C6H18Cl2N18O4Zn (P3): calculated and measured properties

Volume: lab: 9.71 Å³/atom (296 K, diffraction) | calculated: r2SCAN+rVV10 9.17 Å³/atom